Q: What does DFT-PBEsol give for InB2P3 in Cmcm?
A: The V/N is 19 Å3/atom.

Q: What does SCAN give for MnSi in F-43m (remark: doubtful: it includes the strain energy of another functional's geometry)?
A: The total energy with respect to the P213 structure is 1043 meV/atom.

Task: estimate the DFT-PBE result for In2GaAs3 in Imm2 (+2.25% shear strain between [001] and [100]) (remark: without LO-TO splitting).
Answer: top zone-centre optical mode 235 1/cm

Q: What does SevenNet-0 (machine-learned potential) give for ZrHfSi4 in C2/m?
A: The G_VRH is 60.16 GPa, the isotropic Young's modulus in the Voigt–Reuss–Hill (VRH) scheme is 158.7 GPa, the Poisson's ratio (Voigt–Reuss–Hill average) is 0.319, the polycrystalline longitudinal sound velocity is 5.973 km s⁻¹, the S-wave velocity of the polycrystalline material is 3.077 km s⁻¹ and the Debye characteristic temperature from elastic data is 401.8 K.

Task: estimate the hybrid DFT (HSE06) result for tetragonal Sn₂SrCaHf₄O₁₂ in I4/mmm, no. 139.
Answer: calculated band gap Eg 3.9 eV

Task: estimate the vdW-DF-cx result for MnNiP2S6 in C2.
Answer: V/N 19 Å3/atom

In experiments on unstrained Ta2O5 (Amm2), the band gap is 4.0 eV (powder, diffuse reflectance).
Q: What does PBE0@PBE give for orthorhombic tantalum pentoxide in Pmm2, no. 25 (+1.2% biaxial strain in the (001) plane)?
A: The calculated minimum direct band gap is 5.021 eV.

Task: estimate the PET-MAD-S 1.6 (machine-learned potential) result for rhombohedral Mg₅STe₄ in R3m, no. 160.
Answer: frequency of the lowest Γ-point optical mode (negative values denote imaginary frequencies) 26.40 1/cm

Task: estimate the WC result for rhombohedral bismuth scandate in R3c, no. 161 (at 5 GPa).
Answer: calculated band gap Eg 3.0 eV

Q: What does r2SCAN+D4 give for monoclinic CdSCl in P2₁/m, no. 11?
A: The V/N is 22 Å3/atom.

Q: What does DFT-PBE give for monoclinic Ga₅Al₃N₈ in Cm, no. 8?
A: The CBM effective mass is 0.22 mₑ.

Q: What does PBE+D3(BJ) give for monoclinic Bi₄AsTe₄I in C2/m, no. 12 (+2% biaxial strain in the (100) plane)?
A: The maximum first-shell I–neighbour separation r_max is 3.335 angstrom and the out-of-plane strain ε⊥ for the (100) orientation is -2.345 %.

Task: estimate the DFT (r2SCAN) result for a two-dimensional (2D) nanosheet of Hf₃TiSe₄Te₄ (remark: doubtful).
Answer: work function Φ 4.9 eV

Q: What does DFT (r2SCAN) give for monoclinic Pt₄GeSi in C2/m, no. 12 (at 3 GPa)?
A: The electronic density of states near the Fermi level (within about 0.2 eV) is 0.234 states/eV per atom.

Task: estimate the non-SCC DFTB+LJ (tight binding) result for h-BN in P63/mmc (-0.75% uniaxial strain along [0001]) (remark: doubtful).
Answer: directional harmonic mean hole mass ⟨1/mh*⟩⁻¹ 0.948 mₑ

Task: estimate the DFT-PBEsol result for hexagonal Mn₂CoNiGe₂ in P6̄m2, no. 187 (-1% biaxial strain in the (0001) plane).
Answer: lattice parameter along the a axis 3.985 angstrom, lattice parameter c 5.126 angstrom, theoretical density 8.778 g cm⁻³, mean NN distance 2.383 angstrom, shortest Mn–neighbor distance in the first coordination shell 2.546 angstrom and maximum first-shell Mn–neighbour separation r_max 2.638 angstrom

Q: What does PBE+U give for SrCaTi2O6 in P4/mmm?
A: The V/N is 12 Å3/atom.

Task: estimate the PBE+U result for tetragonal TbGdNi₂B₈ in I4/mmm, no. 139.
Answer: lattice parameter along the a axis 7.560 angstrom and lattice parameter c 8.543 angstrom

Q: What does DFT-PBE give for monoclinic Fe₄PtNi₃ in C2/m, no. 12 (+2% biaxial strain in the (001) plane)?
A: The electronic density of states near the Fermi level (within about 0.2 eV) is 0.617 states/eV per atom, the spin polarization near the Fermi level is -45.68 % and the largest local magnetic moment (spin contribution) is 2.704 Bohr magnetons.

Task: estimate the DFT-PBE result for FePt2In in P4/mmm.
Answer: net spin moment 0.0 μB/atom

Q: What does DFT-PBE give for tetragonal MnCuCd₂ in P4/mmm, no. 123 (+1.2% biaxial strain in the (001) plane)?
A: The net spin moment is 0.9 μB/atom.

Task: estimate the DFT-PBEsol result for orthorhombic MnCuP in Pnma, no. 62.
Answer: calculated band gap Eg 0.0 eV

Task: estimate the DFT (LDA) result for a two-dimensional (2D) nanosheet of In₃Ga₅Se₈ (+1% biaxial strain in its plane) (remark: doubtful).
Answer: directional harmonic mean hole mass ⟨1/mh*⟩⁻¹ 3.607 mₑ

Experiment gives SrF2 (Fm-3m) a density of 4.24 g/cm³ (293 K) and a = 5.8 Å.
Q: What does DFT-PBE give for cubic SrF2 in Fm-3m?
A: The theoretical density is 4.170 g cm⁻³, the mean NN distance is 2.533 angstrom, the lattice parameter along the a axis is 5.849 angstrom and the average of the 8 shortest interatomic distances from the Sr site is 2.533 angstrom.